DFT results

According to r²SCAN0+SOC, ordered CdS0.5Se0.25Te0.25 [R3m] (uniaxial strain ∥ [1-100]: +1.5%) has a calculated band gap of 1.4 eV. According to HSE06, ordered NbGe0.5Sn0.5 [R-3m] (at the lattice parameters of Pb2GeSn) has a calculated band gap of 0.0 eV. According to r2SCAN, RbYSe2 [R-3m] (at the lattice parameters of RbScSe2) has a calculated lowest direct band-gap energy E_dir of 2.777 eV. At the HSE06 level, ordered Hg0.5Cd0.5S0.5Se0.5 [P6_3mc] (at the lattice parameters of HgZnSSe) shows a calculated lowest direct band-gap energy E_dir of 0.923 eV. At the HSE06 level, Mg2Sc2Ni [I4/mmm] (under biaxial strain of -1% in the (001) plane) shows a density of states N(E) averaged over approximately EF ± 0.2 eV of 0.431 states/eV per atom. At the HSE06 level, KLi5Bi2 [P3m1] shows a formation enthalpy of -0.6 eV per atom. At the r2SCAN level, Sr2Zn3 [Immm] shows a density of states N(E) averaged over approximately EF ± 0.2 eV of 0.531 states/eV per atom, an orientationally averaged unscreened plasma frequency of 3.887 eV and a product of resistivity and electron mean free path, averaged over directions of 19.70 10⁻¹⁶ Ω m². Measurements on TiTe (P63/mmc) find a volume of 20.34 Å³/atom (diffraction). According to sX-LDA, TiTe (titanium monotelluride) [I4_1md] has a volume of 20 A^3/atom. At the PBEsol level, Ti4AuC2Sb [P-6m2] shows a bulk modulus K of 162 GPa. At the HSE06 level, Na2SrGeBr6 [R3] shows a calculated band gap of 4.5 eV. According to PBEsol, MnAu2Ga [Fm-3m] (+2.4% uniaxial strain along [110]) has a volume of 16 A^3/atom. According to LAK, Na2MgI4 [I4/mmm] has an effective mass of electrons of 0.48 m0. According to MACE-MPA-0 (machine-learned potential), Zn3Ge3P3Sb2As [Cm] has a volume of 24 A^3/atom. According to MACE-MPA-0 (machine-learned potential), SrAl2PtPb [I4mm] has a single-crystal elastic constant C44 of 23.77 GPa, a ν_VRH of 0.353, a longitudinal wave velocity of the polycrystalline aggregate of 3.127 km s⁻¹, a shear sound speed (polycrystalline) of 1.489 km s⁻¹ and a Debye characteristic temperature from elastic data of 173.9 K. At the LDA level, Ba2LiAuAs2 [P-6m2] (under biaxial strain of +2% in the (10-10) plane) shows a density of states N(E) averaged over approximately EF ± 0.2 eV of 0.026 states/eV per atom. At the PBEsol+D3(BJ) level, InAlS3 [C2/m] (remark: doubtful: it includes the strain energy of another functional's geometry) shows a formation enthalpy of -0.8 eV per atom.